First-principles data

When chalcopyrite silver gallium sulfide (space group I4̄2d, tetragonal) (temperature: 300) is calculated with Boltzmann equation in PET-OMAD, on a structure that the potential relaxed and DFT didn't, the coherence fraction κ_C/κ_L at room temperature (MLIP, BTE) is 8 %, the 4-phonon scattering normalised by total scattering for heat-transporting modes at room temperature (phonon Boltzmann equation, MLFF) is 32 % and the MFP below which phonons contribute 50% of κ_lat at room temperature (ML potential, BTE) is 25.2 nm.

We ran rev-vdW-DF2 on PbSnSeS (space group P4mm, tetragonal) and found that its magnetic moment is 0.0 Bohr magnetons per atom.

When Ba₂HfSi₂O₈ (space group P4bm, tetragonal) is calculated with r2SCAN meta-GGA, the volumetric mass density is 5.37 g/cm³, the energy above the convex hull of competing phases is 26 meV/atom and the cohesive energy (E_coh) is 6.62 eV per atom.

We ran r2SCAN meta-GGA on MgRh4Al3 (space group Im-3m) and found that its magnetic moment is 0.0 Bohr magnetons per atom.

We ran r2SCAN meta-GGA on LuSc₂Ru (space group I4̄2m, tetragonal) and found that its volumetric mass density is 6.97 g/cm³, its energy above the convex hull of competing phases is 27 meV/atom, its cohesive energy (E_coh) is 5.02 eV per atom and its Fermi-level density of states is 0.79 per eV per atom.

When Ba2P2S6 (P21/c) is measured, the band gap is 4.3 eV (powder, 295 K, UV-vis diffuse reflectance). We ran HSE06 hybrid DFT on Ba₂P₂S₆ (barium hexathiohypodiphosphate) (space group P2₁/c, monoclinic) and found that its calculated direct band gap is 4.30 eV.

When CuGa₅Ti₂O₁₂ (space group Pbam, orthorhombic) is calculated with r2SCAN meta-GGA, the volumetric mass density is 5.30 g/cm³, the energy above the convex hull of competing phases is 31 meV/atom and the cohesive energy (E_coh) is 5.39 eV per atom.

When BaPd₂Ge₂ (space group I4/mmm, tetragonal) is calculated with r2SCAN meta-GGA, the solar-weighted absorptance of a planar surface is 42 %, the plasmonic figure of merit −ε′/ε″ at 633 nm is 0.55, the R(633 nm) is 63 % and the luminous transmittance in daylight (10 nm film) is 39 %.